{"formula": "Sb₃GaSe₄Te₂", "case": "neutral missing Sb atom (VSb) (site 2 of 3) in a sheet, 20-atom simulation cell", "xc": "r2SCAN+D3(BJ)", "remark": "doubtful", "work function [eV]": 5.5}
{"formula": "Lu₂InSbO₆", "sg": "R3", "xc": "PBE", "formation energy [eV/atom]": -2.3}
{"formula": "WZrSb₂Cl₂", "sg": "P6̄m2", "case": "Se atom occupying a Cl lattice site (SeCl), x_Se = 25%", "xc": "rev-vdW-DF2", "lattice constant a [Å]": 3.357, "lattice constant c [Å]": 14.28, "mean distance from the doped site to its 3 nearest neighbours [Å]": 2.609, "change in volume per atom [%]": 1.565}
{"formula": "HfTi2SnO8", "sg": "P3m1", "xc": "PBEsol", "formation energy [eV/atom]": -2.6}
{"formula": "SnSi2GeO8", "sg": "C2", "xc": "PW91", "electron effective mass [m_e]": 0.64}
{"formula": "NbPSe", "sg": "C2/m", "expt.": "NbPSe (Immm): volume = 17.15 Å³/atom (diffraction)", "xc": "PET-MAD-S 1.6 (machine-learned potential)", "volume [Å³/atom]": 17}
{"formula": "IrPtGe2", "sg": "Pmn21", "case": "(100) surface, 7.4 Å film", "xc": "r²SCAN", "mean distance to the nearest neighbour [Å]": 2.435, "distance between the film's outermost nuclei [Å]": 5.732, "shortest distance between two atoms [Å]": 2.408}
{"formula": "Li₁₁Mg", "sg": "P6̄m2", "case": "neutral missing Li atom (VLi) (site 2 of 6), in the lithium-rich limit, using a cell of 48 atoms", "xc": "WC", "remark": "doubtful: it includes the strain energy of another functional's geometry", "formation energy [eV]": 0.5}
{"formula": "MgCdZn₂O₄", "sg": "Cm", "xc": "PBEsol", "formation energy [eV/atom]": -1.7}
{"formula": "Ag₆InSn", "sg": "Pmm2", "case": "neutral missing Ag atom (VAg) (site 4 of 4), 32-atom supercell, referenced to the pure elements", "xc": "SevenNet-0 (machine-learned potential)", "formation energy [eV]": 0.4}
{"formula": "Cu₂Al₃", "case": "film with its surfaces parallel to the (010) planes, film thickness ~9 Å, {331}-oriented with respect to the parent cubic axes, In in place of the outermost Al", "xc": "r²SCAN", "work function [eV]": 4.0}
{"formula": "HfRu₂IrO₈", "sg": "Immm", "case": "As atom occupying an O lattice site (AsO) (next to 1 Hf and 2 Ru), 1 out of 16", "xc": "PBEsol", "substitution energy [eV]": 5.1}